Simulation summary

| formula | space group | system | lab value | method | remark | result |
|---|---|---|---|---|---|---|
| In6O8TaV | Pmm2, no. 25 | - | - | PBEsol+DMFT | - | maximum long-time d-shell magnetic moment in the paramagnetic phase 0.017 μB; largest equal-time local magnetic moment of any d shell 1.485 μB |
| delafossite CuScO2 | R-3m | - | - | PBEsol+U | - | Voigt–Reuss–Hill shear modulus 44.56 GPa; modulus of elasticity (Hill average) 121.2 GPa; C11 218.6 GPa; C12 71.14 GPa; C13 99.54 GPa |
| PtS6Sn2 | P-3m1, no. 164 | - | - | PET-OMat-S+D3(BJ) (machine-learned potential) | - | Voigt–Reuss–Hill shear modulus 26.53 GPa; modulus of elasticity (Hill average) 65.80 GPa; C11 152.5 GPa; C12 44.13 GPa; C13 20.13 GPa; C33 29.42 GPa |
| BaSiZn | P6_3/mmc, no. 194 | biaxial ε_∥ = -1.2%, (10-10) plane | unstrained BaSiZn (P63/mmc): volume = 26.90 Å³/atom (diffraction) | MACE-MPA-0 (machine-learned potential) | - | V/N 26.9 Å³ per atom |
| Cl6CrRbV | P-31c, no. 163 | (0001) biaxial strain, ε_∥ = +1.5%, ε_⊥ = 0 | - | WC | - | max. atomic spin moment m_s 3.023 μB |
| AlCd4Hf5 | P4/mmm, no. 123 | - | - | HISS | - | calculated E_g 0.00 eV |
| Br4CdNa2 | Cmmm, no. 65 | -0.75% uniaxial deformation along [001] | - | hybrid DFT (HSE06) | - | d_max from Cd to its first coordination shell 2.812 angstrom; strain averaged over the two transverse directions 0.230 % |
| Cu2SiTe4Zn | Aem2, no. 39 | - | - | DFT (r2SCAN) | - | V/N 26.8 Å³ per atom |
| Sc5As4S | I4/mmm | - | - | hybrid DFT (HSE06) | - | calculated E_g 0.00 eV |
| TiOsFeAl | F-43m | +3.6% biaxial strain in the (001) plane | - | PBEsol+DMFT | - | maximum long-time d-shell magnetic moment in the paramagnetic phase 0.746 μB; largest equal-time local magnetic moment of any d shell 1.884 μB; quasiparticle mass enhancement factor m*/m_b 1.597 |
| NbS2Se2Sn | P-3m1, no. 164 | - | - | rVV10 | - | calculated E_g 0.00 eV |
| monoclinic benzene (C6H6) | - | - | - | rVV10 | doubtful | directionally averaged hole effective mass (harmonic mean) 2.445 m₀ |
| AgCuGeTe4Zn | I-4, no. 82 | - | - | DFT (PBEsol) | - | V/N 28.0 Å³ per atom |
| HfPt6Ag | Amm2 | - | - | DFT (r2SCAN) | - | volumetric mass density 19.05 g/cm^3; mean nearest-neighbor separation 2.786 angstrom; a-axis lattice constant 7.951 angstrom; b 5.652 angstrom; lattice constant c 16.95 angstrom |
| RbSr2BiO5 | Immm | - | - | DD-RSH-CAM | - | calculated E_g 4.30 eV |
| purple plague (Al2Au) | - | biaxial ε_∥ = +2%, (111) plane | unstrained Al2Au (Fm-3m): volume = 18.00 Å³/atom (diffraction) | EAM (force field) | - | V/N 19.3 Å³ per atom |
| Co2Ni2Ru | C2/m, no. 12 | - | - | PET-OMat-S (machine-learned potential) | - | Voigt–Reuss–Hill shear modulus 97.59 GPa; modulus of elasticity (Hill average) 245.7 GPa; Poisson's ratio (Hill) 0.259; longitudinal wave speed c_L in a polycrystal 5.551 km/s; shear sound speed (polycrystalline) 3.167 km/s; Debye temperature derived from elastic moduli 464.5 K |
| TiSHCl | R3m | +0.8% biaxial strain in the (0001) plane | - | TM | - | calculated minimum direct band gap 1.529 eV |
| Sr2CoAl | R3m | - | - | AM05 | doubtful: it includes the strain energy of another functional's geometry | formation energy 0.05 eV per atom |
| Ge2Si4V3 | C2, no. 5 | - | - | DFT (r2SCAN) | - | formation energy -0.32 eV per atom |
| Al9CoNbRu | R3, no. 146 | - | - | SOGGA | - | net magnetic moment μ 0.12 μ_B/atom |
| IrMn3Ag2 | Pm | -2% biaxial strain in the (001) plane | - | DFT (r2SCAN) | - | calculated E_g 0.00 eV |
| C14H12O8S4 | P-1, no. 2 | +3.6% uniaxial deformation along [100] | - | rVV10 | doubtful: the cell isn't fully relaxed | directionally averaged hole effective mass (harmonic mean) 2.189 m₀; energy relative to the unstrained structure 0.571 meV atom⁻¹; σ (uniaxial, tension positive) 0.462 GPa |
| Ag2CuF4 | Cmce, no. 64 | - | - | PBEsol+U+D3(BJ) | - | max. atomic spin moment m_s 0.724 μB |
| BrH2La | R-3m, no. 166 | at the lattice parameters of LaH2I | - | r²SCAN+rVV10 | - | directionally averaged hole effective mass (harmonic mean) 0.596 m₀ |
| Hg2MgPb2Se5 | I-4m2, no. 119 | - | - | DFT (PBEsol) | - | formation energy -0.41 eV per atom |
| O19Ta7Y | P-6c2, no. 188 | (0001) biaxial strain, ε_∥ = +1.5%, ε_⊥ = 0 | - | DFT (r2SCAN) | - | mean nearest-neighbor separation 1.992 angstrom; minimum first-shell coordination distance d_min of Y 2.415 angstrom; d_max from Y to its first coordination shell 2.653 angstrom |
| BiO6Sr2Zr | P2_1/c, no. 14 | +1.5% [010] uniaxial strain, lateral dimensions fixed | - | DFT (r2SCAN) | - | N(E) within ~0.4 eV of E_F 0.207 states/eV per atom; energy relative to the unstrained structure 2.070 meV atom⁻¹; σ (uniaxial, tension positive) 3.328 GPa |
| YPt2Zn3 | P6/mmm | - | - | PET-OMat-S (machine-learned potential) | - | formation energy -0.74 eV per atom |
| Cl6Ge2Pb | C2/m, no. 12 | -1% uniaxial deformation along [100] | - | LMBJ | - | directionally averaged hole effective mass (harmonic mean) 3.485 m₀ |
| Ag2AuIn4 | C2/m, no. 12 | - | - | PBEsol+D3(BJ) | doubtful: it includes the strain energy of another functional's geometry | formation energy -0.07 eV per atom |
| AlSn4Tl3 | Cmmm, no. 65 | - | - | WC | doubtful | N(E) within ~0.2 eV of E_F 0.398 states/eV per atom |